crystal; space group; case; functional; remark; result; measured
B2 nickel monoaluminide; Pm-3m, No. 221; -; PET-MAD-S 1.6 (machine-learned potential); without LO-TO splitting; highest Γ-point phonon frequency 303 cm⁻¹; -
tetragonal Te5 Tl2; I4/m, No. 87; -; PET-OMAD-S (machine-learned potential); -; ΔH_f -0.03 eV per atom; -
MgTa3B8; P6/mmm; -; r²SCAN+SOC; -; V/N 9.2 Å^3/atom; -
cubic Rh2 Ti1 Zn1; Fm-3m, No. 225; -; PBEsol; -; V/N 13.6 Å^3/atom; -
monoclinic Al1 As3 In4 Sb2; Cm, No. 8; -; HISS+SOC; -; calculated E_g^dir 0.583 eV; -
tetragonal Au1 Ni1 Pt1 Ta1; I-4m2, No. 119; -; HSE06; doubtful: it includes the strain energy of another functional's geometry; ΔH_f -0.34 eV per atom; -
monoclinic F6 N1 S2 Sb1; C2/m, No. 12; -; r²SCAN+rVV10; -; V/N 16.0 Å^3/atom; -
tetragonal Li1 S2 Sc1; I41/amd, No. 141; -; PBEsol; -; V/N 17.2 Å^3/atom; -
tetragonal Br3 Cl1 Sr2; P-4m2, No. 115; -; PET-OMAD-S (machine-learned potential); -; "polycrystalline shear modulus in the Voigt-Reuss-Hill approximation 9.94 GPa; Young's modulus E in the Hill approximation 27.02 GPa; ω_max(Γ) of the simulation cell 145.4 cm⁻¹; mixing enthalpy with respect to Fm-3m SrCl2 and Fm-3m SrBr2 10.62 meV per atom; isotropic Poisson ratio (VRH) 0.359; polycrystalline longitudinal sound velocity 3.367 km s⁻¹"; -
trigonal C1 Hf1 Sn1 Zr1; P-3m1, No. 164; -; PET-OMat-S (machine-learned potential); -; lowest optical phonon frequency at Γ (imaginary shown as negative) 58.88 cm⁻¹; -
hexagonal Ni3 Sn1; P63/mmc, No. 194; +0.8% isotropic strain within the (0001) plane; r2SCAN; -; lattice strain perpendicular to the (0001) planes -0.587 %; -
hexagonal indium nitride; -; -2.4% axial strain in the [11-20] direction; AM05; -; V/N 15.6 Å^3/atom; unstrained InN (P63mc): volume 15.39 Å³/atom (diffraction)